Simulation summary

1. InGaSb2 (Cc, no. 9): PET-MAD-S 1.6+D3(BJ) (machine-learned potential) volume 31.4 Å3/atom
2. MgCu3S2Se2 (P3m1, no. 156): PET-MAD-S 1.6 (machine-learned potential) volume 19.9 Å3/atom
3. SiGe (Imm2), -0.75% biaxial strain in the (100) plane: Tersoff (force field) volume 21.0 Å3/atom
4. Z-phase NbCrN: PBE volume 11.2 Å3/atom; vs observed: volume 11.36 Å³/atom (diffraction)
5. Ge3SiO8 (C2/m, no. 12), -1.6% [100] uniaxial strain: rigid-ion Morse (force field) volume 9.1 Å3/atom
6. GeSi5 (I-4m2), -1% biaxial strain in the (110) plane: PBEsol volume 20.3 Å3/atom
7. Ti2NbTa2C5 (R3m, no. 160), -0.75% [0001] uniaxial strain: r2SCAN volume 10.8 Å3/atom
8. Rb4SnO4 (P-1, no. 2): MACE-MPA-0 (machine-learned potential) volume 23.9 Å3/atom; vs observed: volume 22.45 Å³/atom (293 K, diffraction)
9. titanium (Fm-3m, no. 225): MACE-MPA-0 (machine-learned potential) volume 17.4 Å3/atom; vs observed: Ti (P63/mmc): volume 17.66 Å³/atom (diffraction)
10. Pb3CdSeTe3 (Pmmm, no. 47), -1.2% [010] uniaxial strain: PET-OMat-S (machine-learned potential) volume 32.1 Å3/atom
11. Sc2Ge2Te5 (P-3m1), +1.5% biaxial strain in the (0001) plane: LDA volume 27.7 Å3/atom
12. GeTiO3 (P4mm): PET-OMat-S (machine-learned potential) volume 13.4 Å3/atom
13. NbCoAl2 (P4/mmm, no. 123), opposite spins on successive (110) layers: PBEsol volume 14.1 Å3/atom
14. LaAlMnO5 (P31): PBE+U volume 13.9 Å3/atom
15. Zn2SSe (P-4m2, no. 115), ε_biax = +0.75% in the (001) plane: PET-OMat-S (machine-learned potential) volume 22.0 Å3/atom
16. InGa4As5 (I-4m2): r2SCAN volume 23.9 Å3/atom
17. La2ScFeO6 (R-3, no. 148): PET-OMat-S (machine-learned potential) volume 12.8 Å3/atom
18. HfMoCN (P3m1, no. 156), ε_biax = -2.4% in the (0001) plane: MACE-MPA-0 (machine-learned potential) volume 11.1 Å3/atom
19. Ga3AlAs4 (P3m1, no. 156), under 2 GPa pressure: LDA volume 21.6 Å3/atom
20. L10 NiFe (P4/mmm): r2SCAN volume 11.2 Å3/atom; vs observed: volume 11.49 Å³/atom (diffraction)
21. Hg2ZnSe2Te (Immm, no. 71): LDA volume 22.3 Å3/atom
22. CoAg4Al7 (P2/m), at 4 GPa: PBE volume 16.2 Å3/atom
23. TiOHCl (Pmm2, no. 25), ε_biax = -1.6% in the (001) plane: LDA (remark: doubtful) volume 10.9 Å3/atom
24. CoCu3 (Pmmm, no. 47): MACE-MPA-0 (machine-learned potential) volume 11.7 Å3/atom